| crystal | symmetry | case | functional | remark | result | experiment |
|---|---|---|---|---|---|---|
| Pb4GeSeTe4 | R3m, no. 160 | +0.8% biaxial strain in the (0001) plane | DFT-PBE | - | computed minimum vertical band gap 0.404 eV | - |
| Zn3SSeTe | P3m1 | +1.5% biaxial strain in the (0001) plane, other dimensions held | HSE06@PBE | - | computed minimum vertical band gap 1.076 eV | - |
| FeCsS2 | Immm, no. 71 | - | PBE0 | - | computed minimum vertical band gap 3.582 eV; highest spin moment of any atom 3.571 μB | - |
| cubic GaN | - | - | DFT-HSE06 | - | computed minimum vertical band gap 2.600 eV | band gap = 3.24 eV (zincblende, 300 K, direct) |
| ordered SnS0.5Se1.5 | P3m1, no. 156 | - | PBE+D3(BJ) | - | computed minimum vertical band gap 0.934 eV | - |
| Sn3GeO8 | C2/m | -2.4% uniaxial strain along [010] | GLLB-SC | - | computed minimum vertical band gap 3.138 eV | - |
| ordered In0.5Ga0.5Te | I222, no. 23 | -1% biaxial strain in the (010) plane | WC | doubtful: the gap is so narrow that the bands may be crossed or inverted | computed minimum vertical band gap 0.052 eV | - |
| HfPtS2Se2 | - | sheet, +1.6% biaxial strain in its plane | DFT (LDA) | - | computed minimum vertical band gap 0.983 eV | - |
| ZnSnO3 | R3c | - | DFT-PBE | - | computed minimum vertical band gap 1.051 eV | band gap = 3.4 eV |
| wurtzite MgSe | P63mc | - | DFT-HSE06 | - | computed minimum vertical band gap 3.531 eV | MgSe (zinc blende, F-43m): band gap = 4.05 eV (300 K) |
| ordered Sn0.5Si0.5O2 | C2, no. 5 | - | DFT-PBEsol | - | computed minimum vertical band gap 3.035 eV | - |
| Mg2CaSb2 | P-3m1, no. 164 | - | PBE0@PBE | - | computed minimum vertical band gap 2.591 eV | - |
| Na3Cl2F | I4/mmm, no. 139 | on the lattice of Ag3Cl2F | HSE06@PBE | - | computed minimum vertical band gap 6.478 eV | - |
| Si2CO6 | C2, no. 5 | - | DFT-PBE | - | computed minimum vertical band gap 6.240 eV | - |
| SiO2 | Pna21 | +2.4% uniaxial strain along [010] | HSE06@PBE | - | computed minimum vertical band gap 7.471 eV | unstrained SiO2 (P42/mnm): optical gap = 8.75 eV (single crystal, 290 K, optical absorption threshold) |
| WSTe | - | two-dimensional structure | PW91+SOC | - | computed minimum vertical band gap 1.249 eV | - |